Pd-Cu-Ag compound Pd₄Cu₇Ag (P1̄); DFT (r2SCAN); plasma frequency 6.21 eV; rms Fermi velocity 7.96 ×10⁵ m/s; resistivity times mean free path 10.5 ×10⁻¹⁶ Ω m²; lowest plasma frequency 5.95 eV; highest plasma frequency 6.64 eV; resistivity times mean free path along best axis 9.42 ×10⁻¹⁶ Ω m²
cesium copper cadmium bromide Cs₂CuCdBr₅ (Cmc2₁); r2SCAN+rVV10; mean Bader charge (Cs) 0.84 e; mean Bader charge (Cu) 0.52 e; mean Bader charge (Cd) 1.09 e; mean Bader charge (Br) -0.66 e
Y-Pt-Ag compound YPt₄Ag (F4̄3m); DFT (r2SCAN); reflectance (450 nm) 62 %; reflectance (550 nm) 55 %; reflectance (633 nm) 55 %; reflectance (650 nm) 56 %
ZnTi₄N₂S (P6̄m2); DFT (r2SCAN); nearest neighbours (Ti–N) 2.07 Å; nearest neighbours (Ti–S) 2.46 Å; nearest neighbours (Zn–Ti) 2.81 Å
RbEuAsS₃ (P2₁/c); hybrid DFT (HSE06); calculated band gap 2.06 eV; vs measured: band gap = 2.0 eV
NdScSi (I4/mmm); DFT (r2SCAN); states at the Fermi level 0.51 per eV per atom
C₁₂H₂₄N₆O₆S₄ (P1̄); r2SCAN+rVV10; hole mass (at 2° from a) 5.5 m_e
La-Rh-In-Sn compound La₂Rh₄InSn₃ (P4̄m2); DFT (r2SCAN) (remark: metallic, and in good metals electrons carry most of the heat); bulk over shear modulus 4.49; longitudinal sound speed 4.15 km/s; transverse sound speed 1.72 km/s; mean sound speed 1.95 km/s; Debye temperature 207 K; minimum lattice thermal conductivity 0.54 W/(m K)
K2AuH (Cmcm); r2SCAN+rVV10 shifted to the HSE06 gap; calculated onset above band gap 1.11 eV; onset of direct absorption at 10 per μm 1.84 eV; efficiency of an ideal solar cell 0.5 μm thick by direct absorption 7.9 %
Na2PuZr2Se6 (C2/m); r2SCAN+rVV10; quadrupole coupling size (Zr) 6.75 MHz; highest NQR line (Zr) 1.90 MHz
YIrSn2 (Cmcm); DFT (r2SCAN); field gradient Vzz (Y) -7.10 ×10²¹ V/m²; field gradient's asymmetry (Y) 0.86; field gradient Vzz (Sn) 14.6 ×10²¹ V/m²; field gradient's asymmetry (Sn) 0.46
C₂H₆ClCuN₇ (P2₁/c); r2SCAN+rVV10; electrons per atom (filled shells, Cu 3d) 9.3; band centre from the valence band top (filled shells, Cu 3d) -2.35 eV; electrons per atom (filled shells, C 2p) 2.9; band centre from the valence band top (filled shells, C 2p) -6.10 eV; electrons per atom (filled shells, N 2p) 3.3; band centre from the valence band top (filled shells, N 2p) -5.36 eV
sodium beryllium oxide Na₆Be₂O₅ (P4₂/mnm); r2SCAN shifted to the HSE06 gap; onset of direct absorption at 1 per μm 4.09 eV; calculated onset above band gap 0.51 eV; onset of direct absorption at 10 per μm 5.14 eV; direct absorption at 589 nm 0.00 per μm; efficiency of an ideal solar cell 0.5 μm thick by direct absorption 0.0 %
gold tin germanide Au₆SnGe₂ (C2/m); DFT (r2SCAN); states at Fermi level with spin-orbit coupling 0.33 per eV per atom
Ca-Au-Bi compound Ca₂AuBi (Fm3̄m); r2SCAN+rVV10; elastic constant (C11) 102 GPa; elastic constant (C12) 21.2 GPa; elastic constant (C44) 21.9 GPa
Y₂Ti₂Si₂C (I4/mmm); DFT (r2SCAN); volume 18.4 Å³/atom
W2Mo5 (C2/m); DFT (r2SCAN); mean Bader basin volume (W) 16.7 Å³; mean Bader basin volume (Mo) 15.3 Å³
La-Mg-Ni-Ga compound La₂MgNi₄Ga₃ (P4̄m2); DFT (r2SCAN); width of hyperbolic range 0.00 eV; mean interband ε2 from 800 to 2500 nm 37
cerium ruthenium sulfide CeRuS₃ (Pnma); DFT (r2SCAN); net moment 0.00 μB/atom
YIr₆Ge₃Si (P6̄m2); DFT (r2SCAN); shear modulus 105 GPa; Young's modulus 274 GPa; Poisson ratio 0.31; density 14.6 g/cm³; hydrostatic bulk modulus 241 GPa; universal anisotropy index 0.01
AsO₂ (P1̄); r2SCAN+rVV10; elastic constant (C45) 9.1 GPa; elastic constant (C46) -4.7 GPa; elastic constant (C56) -9.2 GPa
bismuth scandium selenide BiSc₅Se₄ (Immm); DFT (r2SCAN); states at Fermi level with spin-orbit coupling 0.58 per eV per atom
gadolinium terbium copper oxide GdTbCu₂O₄ (P3̄m1); DFT (r2SCAN); distance to the next valence band of its spin 0.00 eV
Mg3Ga11 (Immm); DFT (r2SCAN); mean Bader charge (Mg) 1.53 e; mean Bader charge (Ga) -0.42 e